First-principles data

Crystal & Symmetry & System & experimental value & Functional & Remark & Result \\
\hline
Cr2Pt6B & - & (111) film, about 14 Å thick (on the ordered crystal's own axes) & - & DFT (PBEsol) & - & mean density of states in a window of roughly ±0.2 eV centred on EF 0.948 states/eV per atom; degree of spin polarisation around EF 69.63 %; max. atomic spin moment ms 3.380 μ_B \\
rhombohedral Ag3 Al4 Cu1 O8 & R-3m & - & - & DFT (PBEsol) & - & mh* (harmonic average over directions) 0.906 m₀; Voigt–Reuss–Hill shear modulus 68.84 GPa; VRH Young's modulus 182.3 GPa; stiffness matrix element C11 299.1 GPa; stiffness matrix element C12 83.33 GPa; stiffness matrix element C13 79.16 GPa \\
triclinic Al1 Br2 Cl4 Ti1 & P-1 & - & - & r²SCAN-L & - & max. atomic spin moment ms 0.879 μ_B \\
ZrCrTa2C4 & C2/m & - & - & HSEsol & - & net magnetic moment μ 0.31 μ_B/atom \\
Rb2PBr5 & - & (100) film, about 12 Å thick (on the ordered crystal's own axes) & - & HSE06 hybrid DFT & - & computed energy gap 3.01 eV \\
tetragonal In2 Ta1 Ti3 & P4/mmm & Nb_{Ta}, site fraction 1/4 & - & r2SCAN meta-GGA & - & mean density of states in a window of roughly ±0.4 eV centred on EF 0.803 states/eV per atom \\
MnAuAg & I4mm & (110) surface, 9.4 Å film & - & HSEsol & doubtful: it includes the strain energy of another functional's geometry & surface energy 1.12 J/m^2 \\
tetragonal Mo6 Nb1 V1 & P4/mmm & Re_{Mo} (site 2 of 3), site fraction 1/24 & - & vdW-DF-cx & doubtful: it includes the strain energy of another functional's geometry & substitution energy E_sub -0.21 eV \\
rhombohedral Hf1 Pt2 S6 & R-3 & 2D sheet, 3-layer stack & - & vdW-DF3-opt1 & - & conduction band minimum below the vacuum level 4.93 eV \\
orthorhombic Ge2 Mo1 Si4 Ti2 & C222 & - & - & BEEF-vdW & - & mean density of states in a window of roughly ±0.4 eV centred on EF 0.334 states/eV per atom \\
trigonal Au2 Mg1 Y1 Zn2 & P-3m1 & Ga_{Zn}, site fraction 1/12 & - & r²SCAN+SOC & - & mean density of states in a window of roughly ±0.4 eV centred on EF 0.429 states/eV per atom \\
triclinic Bi2 Mn1 Te4 & P-1 & Bi_{Te}⁰ (site 3 of 4), periodic cell with 28 atoms & undoped Bi2 Mn1 Te4 (R-3m): band gap = 0.17 eV (single crystal, 30 K, infrared interband onset) & HSE06 hybrid DFT & not the ground state & computed widest gap in the density of states around EF 0.420 eV; computed gap between the highest occupied and lowest unoccupied levels 0.000 eV; total magnetic moment per cell 19 μ_B; max. atomic spin moment ms 4.487 μ_B \\
Bi3SbSe2Te4 & Cm & - & - & r²SCAN+D3(BJ) & - & volume 32.2 A^3/atom \\
tetragonal Ag1 Cu1 Zn2 & I-4m2 & (100) face, t_film = 3.7 Å & - & r²SCAN+SOC & - & WF 4.23 eV \\
Ba2CuWO6 & I4/mmm & neutral O vacancy (6-fold site), 30-atom cell & - & r2SCAN meta-GGA & - & total magnetic moment per cell 1 μ_B; max. atomic spin moment ms 0.385 μ_B \\
tetragonal Al3 Ni2 Ru3 Ti2 & P4mm & (110) face, t_film = 6.4 Å & - & HSE06 hybrid DFT & doubtful: it includes the strain energy of another functional's geometry & surface energy 2.40 J/m^2 \\
monoclinic Ba2 Ca1 S4 Sr1 & P2/m & Se_{S} (next to 3 Ba, 2 Ca and 1 Sr), 25% Se-doped & - & HSE06 hybrid DFT & - & computed widest gap in the density of states around EF 3.017 eV; computed gap between the highest occupied and lowest unoccupied levels 3.017 eV \\
orthorhombic Co3 Fe3 Ni2 & Fmmm & - & - & AM05 & doubtful: it includes the strain energy of another functional's geometry & formation enthalpy -0.01 eV atom⁻¹ \\
hexagonal Al1 Cu3 La2 & P63/mmc & Vac_{Cu}⁰, periodic cell with 36 atoms & - & DFT (PBEsol) & - & mean density of states in a window of roughly ±0.4 eV centred on EF 0.550 states/eV per atom \\
SbAsTe3 & Pnma & I substituting for Te (next to 1 As and 2 Sb), 1 in 24 & - & rVV10 & doubtful & substitution energy E_sub -0.41 eV \\
monoclinic Al1 Ga1 N4 Sc2 & Pm & Sc_{Al}⁰, periodic cell with 32 atoms & - & r²SCAN+D3(BJ) & - & computed widest gap in the density of states around EF 3.047 eV; computed gap between the highest occupied and lowest unoccupied levels 3.047 eV \\
AlGaTe5 & I-4 & - & - & PET-OMat-S (machine-learned potential) & - & compression modulus 15 GPa \\
CsCl-type RhAl & - & Sb_{Al}, site fraction 1/16 & - & r²SCAN+rVV10 & - & mean density of states in a window of roughly ±0.4 eV centred on EF 0.451 states/eV per atom \\
tetragonal Fe2B & I4/mcm & O substituting for B, 12.5% O & - & HSEsol & doubtful: the cell isn't fully relaxed & mean density of states in a window of roughly ±0.4 eV centred on EF 0.294 states/eV per atom; degree of spin polarisation around EF -32.17 %; total magnetic moment per cell 44.44 μ_B; max. atomic spin moment ms 3.089 μ_B \\
orthorhombic Be1 Se3 Te2 Zn4 & Imm2 & (100) face, t_film = 8.1 Å & - & DFT-LDA & - & conduction band minimum below the vacuum level 3.97 eV \\
In3Ga2Al3P8 & Pm & - & - & DFT-LDA & doubtful: it includes the strain energy of another functional's geometry & formation enthalpy -0.40 eV atom⁻¹ \\
NaCl-type HfC & - & - & - & TM & - & mean density of states in a window of roughly ±0.4 eV centred on EF 0.138 states/eV per atom \\
monoclinic Cd1 Cl2 F1 K1 & P21/m & - & - & HSE06 hybrid DFT & - & volume 26.7 A^3/atom \\
monoclinic Al4 Au4 Sr1 Y3 & Pm & - & - & r2SCAN meta-GGA & - & mean density of states in a window of roughly ±0.4 eV centred on EF 0.506 states/eV per atom; mixing energy relative to SrAuAl and YAuAl in the Pnma structure 23.96 meV/atom \\
RuCu3Al8 & Pm-3m & neutral Al vacancy, 24-atom cell, from the pure elements & - & DFT (PBEsol) & - & formation enthalpy 2.33 eV \\
monoclinic Hg1 S4 Se1 Zn4 & Cm & Vac_{S}⁰ (site 1 of 4), periodic cell with 30 atoms & - & r2SCAN meta-GGA & - & average outward relaxation of the first-neighbor shell around the defect -0.068 Å; maximum host-atom displacement Δr_max 0.678 Å \\
tetragonal Al2 Mo5 Rh1 & P-4m2 & - & - & DFT (PBEsol) & - & mean density of states in a window of roughly ±0.4 eV centred on EF 0.679 states/eV per atom \\